{"compound": "B20 CoGe", "system": "at 20 GPa", "method": "DFT (r2SCAN)", "volume per atom [A^3/atom]": 11.0}
{"compound": "Ba₂TiTaO₆", "space_group": "P4/mmm", "system": "-3% biaxial strain in the (110) plane", "method": "DFT (r2SCAN)", "electronic density of states near the Fermi level (within about 0.2 eV) [states/eV per atom]": 0.214}
{"compound": "CuPdNiSn", "space_group": "F-43m", "method": "PET-OMat-S (machine-learned potential)", "enthalpy of formation [eV atom⁻¹]": -0.23}
{"compound": "Zr3PtS8", "space_group": "R-3m", "method": "DFT (PBE)", "B0 [GPa]": 38}
{"compound": "K₂PdF₄", "space_group": "I4/mmm", "method": "PW91", "volume per atom [A^3/atom]": 17.8}
{"compound": "InSi₂TaO₈", "space_group": "I4̄m2", "method": "MACE-MPA-0 (machine-learned potential)", "enthalpy of formation [eV atom⁻¹]": -2.63}
{"compound": "Li₂PbNAs", "space_group": "P4/mmm", "system": "-1% biaxial strain in the (001) plane", "method": "optB88-vdW", "electronic density of states near the Fermi level (within about 0.2 eV) [states/eV per atom]": 0.629, "strain energy per atom [meV per atom]": 1.565, "mean in-plane stress σ∥ (positive = tensile) [GPa]": -1.454}
{"compound": "B1 KF", "system": "+0.8% biaxial strain in the (001) plane", "method": "DFT (r2SCAN)", "remark": "without LO-TO splitting", "highest optical phonon frequency at Γ [cm⁻¹]": 204, "lab value": "unstrained KF (Fm-3m): highest zone-centre phonon = 185.8 cm⁻¹"}
{"compound": "AuPb₄", "space_group": "Ccce", "method": "EAM (force field)", "volume per atom [A^3/atom]": 29.8}
{"compound": "CrFeCoCu", "space_group": "F-43m", "method": "PET-OMat-S (machine-learned potential)", "remark": "without LO-TO splitting", "highest optical phonon frequency at Γ [cm⁻¹]": 241}
{"compound": "YSc4InN6", "space_group": "Cm", "method": "DFT (PBEsol)", "hole effective mass (harmonic mean over directions) [m_0]": 0.404}
{"compound": "TaPtS₄", "space_group": "P2/m", "system": "at 2 GPa", "method": "r2SCAN+rVV10", "electronic density of states near the Fermi level (within about 0.2 eV) [states/eV per atom]": 0.550}
{"compound": "Ba₃B₂As₄", "space_group": "P2₁2₁2₁", "system": "+1% biaxial strain in the (010) plane", "method": "DFT (PBEsol)", "remark": "doubtful", "me* [m_0]": 0.75}
{"compound": "TiNb₂TaC₄", "space_group": "P2/m", "system": "+0.8% biaxial strain in the (010) plane", "method": "DFT (r2SCAN)", "volume per atom [A^3/atom]": 11.1}
{"compound": "ZrSi₃O₈", "space_group": "Cmmm", "method": "PET-OMat-S (machine-learned potential)", "remark": "without LO-TO splitting", "highest optical phonon frequency at Γ [cm⁻¹]": 879}
{"compound": "InGa₃Sb₄", "space_group": "R3m", "method": "MACE-MPA-0 (machine-learned potential)", "remark": "without LO-TO splitting", "highest optical phonon frequency at Γ [cm⁻¹]": 196}
{"compound": "TiMo₂NiGe₈", "space_group": "Pm", "system": "-3% biaxial strain in the (010) plane", "method": "SevenNet-l3i5 (machine-learned potential)", "strain energy per atom [meV per atom]": 10.14, "mean in-plane stress σ∥ (positive = tensile) [GPa]": -3.229}
{"compound": "Pd2Ge", "space_group": "Pnma", "method": "DFT (PBE)", "density ρ [g cm⁻³]": 10.14, "average nearest-neighbor distance [Å]": 2.487, "length of lattice vector a [Å]": 6.488, "b [Å]": 3.780, "c lattice constant [Å]": 7.622, "Pd-site bond length averaged over the 13 nearest neighbours [Å]": 2.909, "lab value": "Pd2Ge (Fe2P type, P-62m): density = 10.69 g/cm³ (X-ray density)"}
{"compound": "Sc₂In₂AlN₅", "space_group": "Cm", "method": "DFT (PBE)", "remark": "doubtful", "hole effective mass (harmonic mean over directions) [m_0]": 0.726}
{"compound": "SnGeSeTe", "space_group": "Pmn21", "system": "-1.5% biaxial strain in the (010) plane", "method": "PBE0", "theoretical Eg [eV]": 0.95}
{"compound": "K₂Al₃Ga₃", "space_group": "R3m", "method": "PW91", "enthalpy of formation [eV atom⁻¹]": 0.25}
{"compound": "InAl₅N₆", "space_group": "Cm", "system": "+2.4% biaxial strain in the (100) plane, other dimensions held", "method": "HSE06@PBE", "theoretical minimum direct energy gap [eV]": 3.682}
{"compound": "Cr₃Ga", "space_group": "Pm3̄n", "method": "DFT (PBEsol)", "density ρ [g cm⁻³]": 8.037, "average nearest-neighbor distance [Å]": 2.334, "length of lattice vector a [Å]": 4.535, "Ga-site bond length averaged over the 12 nearest neighbours [Å]": 2.535, "lab value": "a = 4.652 Å"}
{"compound": "K2ReF4Cl2", "space_group": "P4/mmm", "system": "at 6 GPa", "method": "SevenNet-l3i5 (machine-learned potential)", "volume per atom [A^3/atom]": 16.3}